Crystal	Symmetry	System	Theory	Remark	Result	measured
Ga2BAlN3Sb	Pm	-	HSE06	-	calculated bandgap energy 0.00 eV	-
AgCu$_{2}$PTe$_{4}$	No. 121	-	PBEsol	-	ΔE$_{f}$ 0.03 eV atom⁻¹	-
MnCr$_{2}$Se$_{4}$	No. 2	-	WC	doubtful: the gap is so narrow that the bands may be crossed or inverted	calculated bandgap energy 0.08 eV	-
Ni$_{6}$Ga$_{4}$AlIn	No. 139	-	PBEsol	-	mean atomic volume 12.4 A^3/atom	-
LaGa$_{2}$Sb	No. 123	-	r²SCAN+SOC	-	mean atomic volume 24.2 A^3/atom	-
ordered Cs$_{0.5}$K$_{0.5}$NaTe	No. 99	-	PBEsol+D3	doubtful: it includes the strain energy of another functional's geometry	ΔE$_{f}$ -1.09 eV atom⁻¹	-
SrRu$_{2}$O$_{6}$	No. 162	-3% isotropic strain within the (0001) plane	r2SCAN	doubtful: the gap is so narrow that the bands may be crossed or inverted	calculated bandgap energy 0.02 eV	unstrained SrRu2O6 (P-31m): band gap 0.4 eV (single crystal, 10 K, Ru L3 RIXS)
Cd$_{4}$MgZnSe$_{5}$Te	No. 8	-	PET-OMat-S (machine-learned potential)	without LO-TO splitting	top zone-centre optical mode 279 cm^-1	-
ordered Hf$_{1.5}$Zr$_{0.5}$OS	No. 156	-	MACE-MPA-0 (machine-learned potential)	-	lowest Γ-point phonon frequency excluding acoustic modes (imaginary reported as negative) 48.75 cm^-1	-
TaRh$_{2}$Ni	No. 123	-	r2SCAN	-	room-temperature resistivity 20.4 μΩ·cm	-
HgMg3S3Te	R3m	-	HSE06	-	calculated bandgap energy 0.95 eV	-
RhAlBr$_{6}$	No. 5	-	r²SCAN+D3(BJ)	-	calculated bandgap energy 1.84 eV	-
SiSeH$_{2}$	No. 8	fixed SiSH$_{2}$ cell	DSH	-	calculated bandgap energy 2.48 eV	-
scheelite-type AgTcO$_{4}$	-	-	PBEsol	without LO-TO splitting	top zone-centre optical mode 866 cm^-1	-
Ta$_{2}$VRh	No. 123	-	PBEsol	-	Debye temperature (elastic) 296.8 K	-
ordered Mg$_{0.25}$Hg$_{0.75}$S$_{0.5}$Te$_{0.5}$	No. 160	+1% isotropic strain within the (0001) plane	r2SCAN	without LO-TO splitting	top zone-centre optical mode 272 cm^-1	-
Sr$_{5}$MgS$_{6}$	No. 12	-1.2% uniaxial strain parallel to [010]	DD-r²SCANH	-	calculated bandgap energy 4.28 eV	-
Pt4NiAu	P4/mmm	-	HSE06	-	DOS within ~0.2 eV of E$_{F}$ 0.481 states/eV per atom; spin polarization ratio near the Fermi energy -26.31 %; largest atomic spin magnetic moment 1.341 μ_B	-
SrCaZnAs$_{2}$	No. 36	+1.6% equibiaxial strain in (100), other strain components zero	HSE06	-	lowest Γ-point phonon frequency excluding acoustic modes (imaginary reported as negative) 76.88 cm^-1	-
ordered In$_{1.5}$Ga$_{0.5}$NAs	No. 8	+1% isotropic strain within the (010) plane	HSE06	-	calculated bandgap energy 0.00 eV	-
KNa$_{2}$POS$_{3}$	No. 8	-	HSE06	-	ΔE$_{f}$ -1.34 eV atom⁻¹	-
ZrTi$_{4}$HfN$_{6}$	No. 156	-	PBEsol	-	DOS within ~0.4 eV of E$_{F}$ 0.375 states/eV per atom; Hill shear modulus 184.5 GPa; aggregate Young's modulus Y (VRH) 455.1 GPa; C$_{11}$ 511.1 GPa; C$_{12}$ 142.7 GPa; C$_{13}$ 190.5 GPa	-
tetragonal CdP$_{2}$	-	-	r2SCAN	-	a-axis lattice constant 5.316 Å; unit cell dimension c 19.85 Å; crystal density 4.129 g/cc; average distance from each atom to its closest neighbor 2.298 Å	a = 5.29, c = 19.74 Å (tetragonal, ZnP2 type); CdP2 (tetragonal): density 4.19 g/cm³
Pb$_{2}$CdSn$_{3}$S$_{6}$	No. 12	-	PBEsol	-	mean atomic volume 24.0 A^3/atom	-
K2PBr5	C2	-	MACE-MPA-0 (machine-learned potential)	without LO-TO splitting	top zone-centre optical mode 327 cm^-1	-
Hg2SeTe	P3m1	on the lattice of Cd2SeTe	MACE-MPA-0 (machine-learned potential)	-	lowest Γ-point phonon frequency excluding acoustic modes (imaginary reported as negative) 20.30 cm^-1	-
CdHg$_{2}$In$_{3}$Sb$_{3}$O$_{3}$	No. 8	-	PBEsol	-	bulk modulus B$_{0}$ 24 GPa	-
Ba$_{2}$MgAs$_{2}$	No. 36	-	PBEsol	doubtful	low-frequency dielectric constant 17.4	-
Lu$_{2}$Ti$_{2}$O$_{7}$	No. 12	uniaxially strained by +3% along [001], zero transverse strain	r2SCAN	-	lowest Γ-point phonon frequency excluding acoustic modes (imaginary reported as negative) 100.9 cm^-1	-
Sc3GaN4	Cmmm	-	r2SCAN	-	mean atomic volume 11.0 A^3/atom	-
V$_{2}$Te	No. 129	-	BEEF-vdW	-	mean atomic volume 18.8 A^3/atom	-
Li2TiF6	P-31m	+3.38% shear strain between [0001] and [1-100]	r²SCAN+D3(BJ)	-	low-frequency dielectric constant 9.9	-